With r2SCAN0, we obtain for monoclinic Cu₃KS₂ [C2/m] an atomic volume of 18 Å³/atom. When it is measured, the volume is 18.23 Å³/atom (diffraction). Calculations on filled skutterudite Os₄CeP₁₂ with HSE06 hybrid DFT yield a cell length a of 8.052 Å. In experiments on it, a = 8.063 Å (X-ray diffraction). With HSE06+D3, we obtain for lacunar spinel V₄AlS₈ [F4̄3m] a calculated minimum direct energy gap of 1.53 eV. With BLYP, we obtain for monoclinic neodymium dititanate [P2₁] a low-frequency dielectric constant of 41. Experimentally, Nd2Ti2O7 (P21) has a static permittivity of 36 (ceramic, microwave frequency). Calculations on cubic Os₂RbO₆ [Fd3̄m] with HSE06 hybrid DFT yield a site-resolved spin magnetic moment of Os of 1.06 μB. Calculations on normal spinel magnesium aluminate with revPBE (remark: the highest of several) yield a long-wavelength LO phonon frequency ωLO of 803 cm⁻¹. Calculations on orthorhombic CsGeB₃O₇ [Pna2₁] with rVV10 yield a cell length a of 9.607 Å, a b-axis lattice constant of 9.744 Å and a unit-cell edge length c of 7.064 Å. As measured, CsGeB3O7 (Pna21) has a = 9.542, b = 9.823, c = 7.009 Å (293 K, diffraction, on the paper's own axes). With PBE0, we obtain for Bi2CdS4 [C2/m] a calculated minimum direct energy gap of 2.99 eV. With DFT (PBEsol), we obtain for monoclinic tungsten dioxide a ΔEf of -2.0 eV per atom. Experiment gives WO2 (P21/c) a formation enthalpy of -587 kJ/mol. With RPA, we obtain for delta-molybdenum mononitride [P6₃mc] (based on the r2SCAN crystal structure) a bulk modulus B of 352 GPa. As measured, it has a bulk modulus of 345 GPa (powder, synchrotron X-ray diffraction in a diamond anvil cell). Calculations on monoclinic potassium chlorate with HSE06 hybrid DFT yield a calculated minimum direct energy gap of 7.36 eV. As measured, it has a band gap of 8.0 eV (reflection and photoemission yield spectra). Calculations on hexagonal SnPt with DFT-LDA yield a cell length a of 4.092 Å and a unit-cell edge length c of 5.405 Å. Measurements on SnPt (P63/mmc) find a = 4.1, c = 5.43 Å (NiAs type, composition may deviate from nominal). With DFT (PBEsol), we obtain for orthorhombic iridium disulfide [Pnma] a ΔEf of -0.5 eV per atom. In experiments on it, the formation enthalpy is -133.1 kJ/mol, or -0.4598 eV/atom (298.15 K). With LAK, we obtain for MnP-type NiSi [Pnma] a bulk modulus B of 165 GPa. Experimentally, it has a bulk modulus of 165 GPa (powder, 300 K, synchrotron X-ray diffraction in a diamond anvil cell). Calculations on brannerite-type magnesium metavanadate with vdW-DF-cx yield a ΔEf of -2.5 eV per atom. When it is measured, the formation enthalpy is -2200.5 kJ/mol (298 K). With optB88-vdW, we obtain for monoclinic Cu2GeS3 [Cc] a ΔEf of -0.4 eV per atom. As measured, Cu2GeS3 (Cc) has a formation enthalpy of -213.7 kJ/mol, or -0.3691 eV/atom (298 K, EMF).